{"compound": "CaAl2", "space_group": "P6/mmm", "system": "started as P6/mmm", "method": "vdW-DF-cx", "elastic Debye temperature [K]": 496.6}
{"compound": "MoP", "space_group": "P-6m2", "system": "-3% uniaxial strain along [11-20]", "experiment": "unstrained MoP (P-6m2): volume = 14.35 Å³/atom (diffraction)", "method": "GGA-PBE", "volume [Å³ per atom]": 14.5}
{"compound": "wurtzite GaAs", "space_group": "P63mc", "experiment": "GaAs (cubic, F-43m): bulk modulus = 75 GPa", "method": "SCAN", "bulk modulus [GPa]": 75}
{"compound": "ZrSn3S8", "system": "sheet, -2.4% biaxial strain in its plane", "method": "HSE", "calculated smallest direct gap [eV]": 2.152}
{"compound": "bcc wolfram", "system": "-4.5% equibiaxial strain in (001), other strain components zero", "method": "GGA-PBE", "density of states within about 0.2 eV of the Fermi level [states/eV per atom]": 0.464, "mean Fermi velocity [10⁵ m/s]": 8.811, "energy relative to the unstrained cell [meV/atom]": 164.6, "mean in-plane stress, positive in tension [GPa]": -40.55}
{"compound": "W2MoIrO8", "space_group": "Cmm2", "method": "r²SCAN", "energy of formation [eV per atom]": -1.77}
{"compound": "In2GaAlP4", "space_group": "R3m", "system": "at p = 1 GPa", "method": "LDA", "volume [Å³ per atom]": 22.0}
{"compound": "AlBN2", "space_group": "Cm", "method": "PET-MAD-S 1.6 (machine-learned potential)", "energy of formation [eV per atom]": -1.07}
{"compound": "CsCl-type nickel monoaluminide", "system": "-1.6% (110) biaxial strain", "method": "PET-MAD-S 1.6 (machine-learned potential)", "remark": "without LO-TO splitting", "top optical phonon [cm⁻¹]": 335}
{"compound": "strontium nitride chloride", "space_group": "R-3m", "system": "+2% equibiaxial strain in (0001), other strain components zero", "method": "GGA-PBEsol", "lowest optical phonon at the zone centre (negative if imaginary) [cm⁻¹]": 102.4, "mean electronic relative permittivity": 4.787, "long-wavelength refractive index (mean over directions)": 2.188}
{"compound": "HfVSe2Te2", "system": "ultrathin sheet, uniaxially strained by -1% along a shortest lattice vector", "method": "GGA-PBEsol", "density of states within about 0.2 eV of the Fermi level [states/eV per atom]": 0.517, "spin polarisation near the Fermi level [%]": 66.63, "largest spin moment on one atom [μB]": 1.433}
{"compound": "NiCuAl2", "space_group": "P4/mmm", "system": "uniaxial strain ∥ [001]: +2%", "method": "GGA-PBEsol", "volume [Å³ per atom]": 12.3}
{"compound": "platinum(IV) selenide", "system": "ultrathin sheet", "method": "PET-MAD-S 1.6 (machine-learned potential)", "mean in-plane Young's modulus of the sheet [N/m]": 64.12}
{"compound": "Cd3Hg3SSe5", "space_group": "P3m1", "method": "HSEsol", "calculated band gap [eV]": 0.34}
{"compound": "In2BiF", "space_group": "P4/nmm", "system": "-1.6% (001) biaxial strain", "method": "PBE+D3(BJ)", "density of states within about 0.2 eV of the Fermi level [states/eV per atom]": 0.254, "energy relative to the unstrained cell [meV/atom]": 3.344, "mean in-plane stress, positive in tension [GPa]": -1.162}
{"compound": "HfNiAl", "space_group": "P-62m", "method": "GGA-PBEsol", "density of states within about 0.2 eV of the Fermi level [states/eV per atom]": 0.425}
{"compound": "HgMn3S2Te2", "space_group": "P3m1", "method": "PET-OMat-S (machine-learned potential)", "bulk modulus [GPa]": 41}
{"compound": "FeCoMn", "space_group": "P3m1", "method": "GGA-PBEsol", "remark": "doubtful", "volume [Å³ per atom]": 10.1}
{"compound": "CoFe", "space_group": "Cmmm", "system": "+4.5% uniaxial strain along [100], other dimensions held", "method": "PET-OMat-S (machine-learned potential)", "energy relative to the unstrained cell [meV/atom]": 15.96, "uniaxial stress, positive in tension [GPa]": 9.678}
{"compound": "TiMoSe4", "system": "ultrathin sheet, fixed WMoSe4 cell", "method": "GGA-PBEsol", "density of states within about 0.2 eV of the Fermi level [states/eV per atom]": 0.571}
{"compound": "cubic strontium titanium oxide", "system": "+2% (001) biaxial strain", "method": "rigid-ion Morse (force field)", "energy relative to the unstrained cell [meV/atom]": 7.257, "mean in-plane stress, positive in tension [GPa]": 4.664}
{"compound": "cubic perovskite lead metastannate", "system": "at p = 9 GPa", "experiment": "PbSnO3 (Fd-3m) at ambient pressure: volume = 15.39 Å³/atom (diffraction)", "method": "PET-OMat-S (machine-learned potential)", "volume [Å³ per atom]": 13.3}
{"compound": "In2AlGaP2As2", "space_group": "Fmm2", "method": "GGA-PBEsol", "calculated band gap [eV]": 0.68}
{"compound": "InGaAl2P4", "space_group": "P3m1", "system": "-1.5% (0001) biaxial strain", "method": "GFN1-xTB (tight binding)", "energy relative to the unstrained cell [meV/atom]": 4.774, "mean in-plane stress, positive in tension [GPa]": -2.281}
{"compound": "SnSi3O8", "space_group": "P-4", "method": "GGA-PBE", "density [g/cm³]": 2.744, "mean distance to the nearest neighbour [Å]": 1.659, "lattice constant a [Å]": 5.056, "lattice constant c [Å]": 7.836, "mean distance from the Sn site to its 4 nearest neighbours [Å]": 1.939}
{"compound": "MgZn3S4", "space_group": "Pmm2", "experiment": "Zn0.75Mg0.25S (alloy, P63mc): band gap = 3.95 eV (film, 300 K, optical transmission)", "method": "HSE06@PBE", "calculated smallest direct gap [eV]": 3.379}
{"compound": "Sn2SSe", "space_group": "R-3m", "method": "rev-vdW-DF2", "remark": "doubtful: it includes the strain energy of another functional's geometry", "energy of formation [eV per atom]": -0.53}
{"compound": "α-aluminum trifluoride", "space_group": "R-3c", "system": "+1% (0001) biaxial strain", "method": "GGA-PBEsol", "strain normal to the (0001) plane [%]": -0.290}
{"compound": "GeSnSSe", "space_group": "P4/mmm", "method": "MACE-MPA-0 (machine-learned potential)", "volume [Å³ per atom]": 24.0}
{"compound": "Cd2ZnSe3", "space_group": "P3m1", "method": "Stillinger-Weber (force field)", "volume [Å³ per atom]": 25.9}
{"compound": "PtRh2Ni3Al6", "space_group": "Pmm2", "system": "+4.5% equibiaxial strain in (100), other strain components zero", "method": "GGA-PBEsol", "mean distance to the nearest neighbour [Å]": 2.604, "shortest distance from Rh to its first shell of neighbours [Å]": 2.616, "longest distance from Rh to its first shell of neighbours [Å]": 3.156}
{"compound": "CaZn2P2", "space_group": "P-3m1", "system": "uniaxial strain ∥ [0001]: -3%", "experiment": "unstrained CaZn2P2 (P-3m1): volume = 19.31 Å³/atom (diffraction)", "method": "GGA-PBEsol", "volume [Å³ per atom]": 18.2}